DFT results

When Sc2Cd6SnC [No. 160] (wavelength: 532, thickness: 10) is calculated with GGA-PBEsol, the smallest principal value of ħω_p is 1.49 eV, the E_p,mid/E_p,max of the three principal plasma energies is 1, the 532 nm reflectivity is 81 %, the −ε_1/ε_2 at 532 nm is 1.42, the CIE L* is 91 and the a* is -3.
We ran r²SCAN on Li2IrTlH6 [No. 160] and found that its formation energy is -0.3 eV/atom.
We ran r²SCAN on RaPbW2O8 [No. 82] and found that its calculated density is 7.79 g/cc, its energy above the convex hull of competing phases is 16 meV/atom and its atomization energy per atom is 6.02 eV/atom.
When B2 ScAl [No. 221] is calculated with GGA-PBEsol, the logarithmic average phonon frequency ω_log is 18.7 meV and the twice the first moment of the Eliashberg function α²F(ω) is 90 meV².
We ran r²SCAN on LiZnGa [No. 187] and found that its width of the spectral range with hyperbolic behavior is 0.00 eV, its chroma √(a*² + b*²) is 4, its CIE L* is 83, its a* is 1, its CIELAB yellow-blue coordinate b* is -4 and its smallest principal value of ħω_p is 6.34 eV.
When Al(CN2)F [No. 47] is calculated with r²SCAN, the magnetization M is 0.0 μ_B/atom.
When Hg2SiSe4 [No. 82] is calculated with HSE, the calculated energy gap is 1.7 eV.
When ScNi [Pm-3m] is calculated with GGA-PBEsol, the mean atomic volume is 15 Å3/atom. Experiment gives it a volume of 15.94 Å³/atom (diffraction).
When KAuTe [No. 51] is calculated with r2SCAN+rVV10, the calculated density is 6.13 g/cc, the energy above the convex hull of competing phases is 13 meV/atom and the atomization energy per atom is 3.13 eV/atom.
When PbO [P4/nmm] is calculated with r²SCAN, the calculated smallest valence-to-conduction band separation at the same k-point is 2.53 eV. As measured, PbO (P4/nmm) has a smallest direct gap of 2.84 eV (300 K, optical absorption).
We ran r2SCAN+rVV10 on KAg5Se [No. 147] and found that its mean atomic volume is 23 Å3/atom.
We ran a calculation of effective masses (r2SCAN on HSE06's structure, without spin-orbit coupling) on wurtzite BeS [P63mc] and found that its average effective mass of holes is 0.97 m₀, its electron density-of-states effective mass is 0.68 m₀, its m*_e along the lightest axis is 0.30 m₀, its electron effective mass in the heaviest direction is 0.51 m₀, its splitting between the lowest and next conduction bands at the conduction band minimum is 5.00 eV and its valence-band DOS effective mass is 1.57 m₀.
We ran Boltzmann equation in PET-MAD (on a structure that the potential relaxed and DFT didn't) on NaBa2CuO4 [No. 123] (temperature: 300) and found that its mean phonon thermal conductivity κ_ph at 300 K from the Peierls-Boltzmann equation with a learned interatomic potential is 4.70 W m-1 K-1, its lattice thermal conductivity along the most conductive direction at 300 K from the Boltzmann transport equation with a machine-learned potential is 5.20 W m-1 K-1, its lattice thermal conductivity along the least conductive direction at 300 K (BTE, machine-learned potential) is 4.40 W m-1 K-1, its max/min LTC anisotropy at 300 K (MLIP-BTE) is 1.19, its average isotopically pure lattice thermal conductivity at 300 K (BTE, machine-learning potential) is 4.70 W m-1 K-1 and its average fractional linewidth Γ/ω at T = 300 K from the phonon BTE with an ML potential is 2.2 %.
When BaSnS2 [No. 14] is calculated with r²SCAN, the static relative permittivity is 15.
We ran r²SCAN on Li3MnCuAs2 [No. 62] and found that its formation energy is -0.6 eV/atom.
When K5BiWO4 [No. 166] is calculated with r²SCAN, the mean atomic volume is 26 Å3/atom.